Computed values

Formula  Symmetry  Method  Result  experimental value
monoclinic Rb2Th(AsO4)2  P2_1/c  DFT-HSE06  calculated smallest direct band-gap energy E_g,dir 6.25 eV  -
orthorhombic SiS2  Ibam  DFT-HSE06  calculated smallest direct band-gap energy E_g,dir 4.36 eV  -
orthorhombic Cu2SiSeS2  Imm2  DFT-HSE06  calculated smallest direct band-gap energy E_g,dir 1.34 eV  -
tetragonal ordered In0.5Al0.5Sb  P-4m2  DFT-HSE06  calculated smallest direct band-gap energy E_g,dir 1.27 eV  -
wurtzite LiBr  P63mc  DFT-HSE06  calculated smallest direct band-gap energy E_g,dir 6.15 eV  LiBr (Fm-3m): band gap = 7.6 eV
monoclinic SrLaZnRuO6  Pc  DFT-HSE06  calculated smallest direct band-gap energy E_g,dir 2.71 eV  -
cryolite-type Na3InF6  -  DFT-HSE06  calculated smallest direct band-gap energy E_g,dir 7.64 eV  -
Na3As-type Li3P  -  DFT-HSE06  calculated smallest direct band-gap energy E_g,dir 2.82 eV  -
Mn5O8  C2/m  DFT-HSE06  calculated smallest direct band-gap energy E_g,dir 2.66 eV; mass density 4.94 g/cc; ΔE vs. competing phases 19 meV/atom  density = 4.85 g/cm³ (monoclinic, 293 K)
rhombohedral ordered MgSe0.5S0.5  R3m  DFT-HSE06  calculated smallest direct band-gap energy E_g,dir 3.73 eV  -
tetragonal Na2MnGeS4  I-4  DFT-HSE06  calculated smallest direct band-gap energy E_g,dir 3.48 eV; calculated E_gap with SO coupling 3.39 eV; mass density 2.59 g/cc; ΔE vs. competing phases 7 meV/atom  -
cubic Gd3InO6  Ia-3  DFT-HSE06  calculated smallest direct band-gap energy E_g,dir 3.73 eV; mass density 7.51 g/cc; ΔE vs. competing phases 44 meV/atom  -